[HSE06] BaMg2O3 in Cmc21: calculated band gap = 5.1 eV
[r2SCAN] orthorhombic TaPd12In3(100) slab in #65: work function = 4.4 eV
[r2SCAN+U] monoclinic Sc11VW12O48 in #10: bulk modulus = 219 GPa
[r2SCAN] monoclinic Mg2NbN3(20-1) slab in #15: surface energy = 1.0 J/m2
[r2SCAN+rVV10] monoclinic Zn3In2Te6 in #5: shear modulus = 20 GPa, Young's modulus = 51 GPa
[r2SCAN] monoclinic Mg5Au4Ge(101) slab in #12: surface energy = 0.8 J/m2
[r2SCAN] triclinic LaGd3Mo6O24 in #1: density = 5.43 g/cm³, energy above competing phases = 2 meV/atom, cohesive energy = 6.18 eV/atom
[r2SCAN+rVV10] arsenopyrite-type RuSbS, neutral Sb vacancy (VSb), Sb-rich: formation energy = 3.7 eV
[r2SCAN] orthorhombic Sr3Ni2Ga3 in #63: volume = 24 Å³/atom
[r2SCAN] monoclinic La2GeS5 in #14: bulk modulus = 59 GPa
[r2SCAN+U] monoclinic CaLaGaMoO6 in #7: shear modulus = 76 GPa, Young's modulus = 201 GPa
[r2SCAN] orthorhombic CsSrP(101) slab in #62: surface energy = 0.3 J/m2
[HSE06] orthorhombic CdSiN2 in #33: calculated band gap = 2.9 eV
[r2SCAN+rVV10] tetragonal Rb2MgCl4 in #139: bulk modulus = 26 GPa
[r2SCAN] tetragonal La2Cu2In in #127: net magnetic moment = 0.0 μB/atom
[r2SCAN+rVV10] orthorhombic Tb(SeO3)Cl(010) slab in #62 (remark: 4f levels left out): semilocal electron affinity = 2.77 eV, semilocal ionisation energy = 7.68 eV
[r2SCAN] CdUO4 in Cmmm, (010) surface: ionization energy = 7.1 eV
[r2SCAN] orthorhombic Ba3Pd2Sn2 in #57: bulk modulus = 42 GPa
[r2SCAN] bcc Au: volume = 18 Å³/atom; vs lab value: Au (Fm-3m): volume 16.88 Å³/atom (293 K, diffraction)
[scattering in proportion to the density of states in r2SCAN with spin-orbit coupling] rhombohedral InSb3Te6 in #166, temperature: 300: Seebeck coefficient without doping at 300 K, with scattering in proportion to the density of states = -99 μV/K
[r2SCAN] hexagonal DyPtIn in #189: volume = 21 Å³/atom; vs lab value: volume 21.29 Å³/atom (diffraction)
[PBEsol] trigonal Ti6CO2(10-10) slab in #162: surface energy = 2.1 J/m2
[DD-r2SCANH with spin-orbit coupling] monoclinic SnSeS in #14: excess of the least direct gap over the band gap by DD-r2SCANH = 0.00 eV
[a hydrogen-like model (on r2SCAN+rVV10's band mass)] monoclinic Ge2TeSe in #6, interstitial C (C_i) (remark: a hydrogen-like estimate): defect's acceptor level, above the valence-band top = 0.00 eV, defect's deepest level, from the nearer band edge = 0.00 eV
[r2SCAN] cubic Ac2HgCd in #225: formation energy = -0.4 eV/atom
[r2SCAN, against HSE06's band edges] BaGeO3 in P212121, interstitial Ag: defect's donor level, below the conduction-band bottom = 1.07 eV, defect's acceptor level, above the valence-band top = 4.42 eV, defect's deepest level, from the nearer band edge = 1.07 eV
[r2SCAN] orthorhombic RuSi2 in #64: bulk modulus = 201 GPa
[r2SCAN+DMFT at 600 K with a fixed double counting, paramagnetic] rhombohedral Mn4Co8Ga3Ge in #166, double counting: fixed, kelvin: 600: paramagnet's gap by DMFT = 0.0 eV, paramagnet's largest lasting local moment along one axis by DMFT = 3.32 μB, largest instantaneous local moment along one axis by DMFT = 3.52 μB
[the study of a defect (r2SCAN, against HSE06's band edges)] tetragonal AgCuCdGeSe4 in #82, interstitial Na (Na_i): defect's formation energy in mid-gap, under the growth that favours it = 1.23 eV, interstitial's formation energy in mid-gap, from its element = -0.89 eV
[r2SCAN] orthorhombic IrPt3Al2 in #51: net magnetic moment = 0.0 μB/atom
[HSE06] LuAP (LuAlO3): calculated least direct gap = 7.74 eV, calculated band gap with spin-orbit coupling = 7.70 eV, density = 8.36 g/cm³, energy above competing phases = 15 meV/atom; vs lab value: density 8.3 g/cm³ (perovskite, single crystal, Ce-activated)
[r2SCAN+rVV10] hexagonal Sc3InN2(10-12) slab in #194: surface energy = 1.7 J/m2